We ran DFT-LDA on tetragonal CdBe<sub>2</sub>S<sub>3</sub> in #119 and found that its mean atomic volume is 16.7 Å³/atom.
We ran r2SCAN+rVV10 on tetragonal RuNi<sub>4</sub>Al<sub>5</sub> in #123 and found that its calculated bandgap is 0.00 eV.
We ran CAM-B3LYP on hexagonal PbAt<sub>2</sub> in #186 (uniaxial strain ∥ [11-20]: +1.2%) and found that its calculated bandgap is 4.53 eV.
We ran PET-OMat-S (machine-learned potential) on trigonal Ga<sub>3</sub>NPAs in #156 (at p = 5 GPa) and found that its mean atomic volume is 17.6 Å³/atom.
We ran r²SCAN on osbornite (titanium nitride) ((111) plane strained biaxially by +1.2%) and found that its ab-plane ρ × λ is 6.191 10⁻¹⁶ Ω m², its ρλ product along [001] is 5.957 10⁻¹⁶ Ω m², its strain energy E<sub>s</sub> is 4.951 meV atom⁻¹ and its average in-plane stress (tensile positive) is 6.930 GPa.
When CsRbTe2 in Pmc21 is calculated with optB88-vdW, the mean atomic volume is 42.1 Å³/atom.
We ran PET-OMAD-S (machine-learned potential) on monoclinic scandium vanadate in #13 and found that its incompressibility is 160 GPa. Experiment gives ScVO4 (zircon, I41/amd) a bulk modulus of 178 GPa (300 K, high-pressure powder XRD).
When orthorhombic zinc aluminate in #74 is calculated with r2SCAN+D4, the mean atomic volume is 9.4 Å³/atom. As measured, ZnAl2O4 (Fd-3m) has a volume of 9.44 Å³/atom (diffraction).
When monoclinic Pb<sub>6</sub>S<sub>5</sub>Te in #12 is calculated with r²SCAN, the formation energy per atom is -0.64 eV/atom.
We ran GGA-PBEsol on tetragonal In<sub>3</sub>AlP<sub>4</sub> in #115 (remark: without LO-TO splitting) and found that its highest phonon wavenumber at q = 0 (without LO–TO splitting) is 406 cm-1.
When monoclinic Zr<sub>2</sub>TiSnS<sub>6</sub>Se<sub>2</sub> in #8 is calculated with HISS (remark: doubtful), the calculated bandgap is 0.54 eV.
When HfZr2S2Se4 in P3m1 (-1.5% biaxial strain in the (0001) plane) is calculated with r2SCAN+D3(BJ), the calculated bandgap is 0.39 eV.
We ran HSE on cubic MnAl<sub>4</sub> in #229 and found that its formation energy per atom is 0.12 eV/atom. In experiments on MnAl4 (phase not stated), the formation enthalpy is -20.6 kcal/mol (298 K).
We ran DD-r2SCANH on monoclinic Au<sub>2</sub>Al<sub>2</sub>Se<sub>3</sub>Te in #5 (at p = 4 GPa) and found that its calculated bandgap is 2.04 eV.
When monoclinic Lu<sub>2</sub>BiAsO<sub>8</sub> in #5 ((001) plane strained biaxially by +2.4%) is calculated with r²SCAN (remark: doubtful: two programs disagree under PBEsol), the distance from arsenic to the closest atom in its first coordination shell is 1.702 angstrom.
When Mg3Zn2Se5 in I-4m2 is calculated with r2SCAN+D3(BJ) (remark: without LO-TO splitting), the highest phonon wavenumber at q = 0 (without LO–TO splitting) is 352 cm-1.